First-principles data

Pb in Fm-3m, No. 225 was studied in PET-OMAD-S (machine-learned potential), where its volume equals 30 Å³ per atom. When Pb (Fm-3m) is measured, the volume is 30.32 Å³/atom (diffraction).

LaGe2 in P6/mmm was studied in r2SCAN, where its volume equals 24 Å³ per atom.

Within PBE, Co3Ni5B4 in Amm2, No. 38 (under 4 GPa) is found to have a magnetic moment of 0.1 μB per atom.

ScCuOTe in Pmm2, No. 25 (under biaxial strain of +2% in the (001) plane) was studied in PBEsol, where its lowest optical phonon at the zone centre (negative if imaginary) equals 62.83 cm⁻¹.

RuCo3N in C2, No. 5 was studied in PET-OMat-S (machine-learned potential), where its lowest optical phonon at the zone centre (negative if imaginary) equals -137.7 cm⁻¹.

NbNi3 in Pmmn, No. 59 (under biaxial strain of +1.2% in the (010) plane) was studied in PET-MAD-S 1.6 (machine-learned potential), where its energy relative to the unstrained cell equals 4.028 meV/atom and its mean in-plane stress, positive in tension equals 4.503 GPa.

Within PBEsol, Re2WMoO12 in P4mm, No. 99 (under biaxial strain of -0.8% in the (001) plane) is found to have a volume of 13 Å³ per atom.

Within PET-OMAD-S (machine-learned potential), Sr3P4 in Fdd2, No. 43 (under uniaxial strain of +4.5% in the [001] direction) is found to have an energy relative to the unstrained cell of 10.68 meV/atom and a uniaxial stress, positive in tension of 2.850 GPa.

MnTe in Fm-3m (spins ferromagnetic) was studied in PBE, where its formation energy equals 0.0 eV per atom. Experimentally, MnTe (P63/mmc) has a formation enthalpy of -109 kJ/mol (at 298 K, from electromotive forces at 300–450 K).

VWO5 in Pmn21, No. 31 (collinear AFM, moments changing sign from one (001) plane to the next) was studied in PBE+U, where its theoretical band gap equals 0.9 eV.

Within PBE+D3(BJ), Sb2Se3 in Pnma (-2% biaxial strain in the (100) plane) (remark: doubtful: the k-points may have missed a band edge, or a crossing of bands) is found to have a hole mass (harmonic mean over directions) of 0.655 m_e.

Within PBE, InGaSbN3 in I4mm, No. 107 is found to have a density of 7.085 g/cm³, a mean distance to the nearest neighbour of 2.158 Å, a lattice constant a of 3.245 Å, a lattice constant c of 15.50 Å and a mean distance from the Sb site to its 5 nearest neighbours of 2.280 Å.

Within LDA, HfSn3S7Se in P3m1 is found to have a hole mass (harmonic mean over directions) of 0.289 m_e.

HfTi7Si8 in Pm, No. 6 (under biaxial strain of -1.5% in the (001) plane) was studied in PET-OMat-S (machine-learned potential), where its volume equals 15 Å³ per atom.

Within r2SCAN, Hg2O in Pn-3m, No. 224 (under 0.5 GPa) (remark: doubtful) is found to have a density of states within about 0.2 eV of the Fermi level of 0.260 states/eV per atom.

Co3Au3Sn2 in Amm2 was studied in PBEsol, where its density of states within about 0.2 eV of the Fermi level equals 1.175 states/eV per atom, its spin polarisation near the Fermi level equals -64.62 % and its largest spin moment on one atom equals 1.553 μB.

In4Se3S in P3m1 was studied in PBE+D3(BJ) (remark: without LO-TO splitting), where its highest zone-center phonon equals 260 cm⁻¹.

Within PBE, InSbTe3 in Cc, No. 9 (with the lattice vectors of BiSbTe3) is found to have a mean distance to the nearest neighbour of 2.830 Å and a mean distance from the In site to its 6 nearest neighbours of 3.300 Å.

Within GFN1-xTB (tight binding), InGa5As6 in P3m1 (-1% uniaxial strain along [0001]) is found to have an energy relative to the unstrained cell of 0.842 meV/atom and a uniaxial stress, positive in tension of -1.098 GPa.

Within PBE, Na2NiCoAs2 in P-4m2, No. 115 (under biaxial strain of -2.25% in the (110) plane) is found to have a lattice constant a of 3.946 Å, a lattice constant c of 6.755 Å, a density of 4.951 g/cm³, a mean distance to the nearest neighbour of 2.559 Å, a shortest distance from Ni to its first shell of neighbours of 2.373 Å and a longest distance from Ni to its first shell of neighbours of 2.373 Å.

Hf4Zr3N7 in R-3m, No. 166 (under uniaxial strain of -0.5% in the [0001] direction) was studied in PBEsol, where its mean transverse strain equals 0.148 %.

chalcopyrite ZnGeAs2 was studied in PBE, where its formation energy equals -0.2 eV per atom. When it is measured, the formation enthalpy is -73.2 kJ/mol, or -0.19 eV/atom.

Zr2TiSiO8 in Cmm2 was studied in PBE, where its volume equals 11 Å³ per atom.

fcc Sn (under uniaxial strain of -1.2% in the [111] direction) was studied in PW91, where its density of states within about 0.2 eV of the Fermi level equals 0.529 states/eV per atom and its mean Fermi velocity equals 14.91 10⁵ m/s.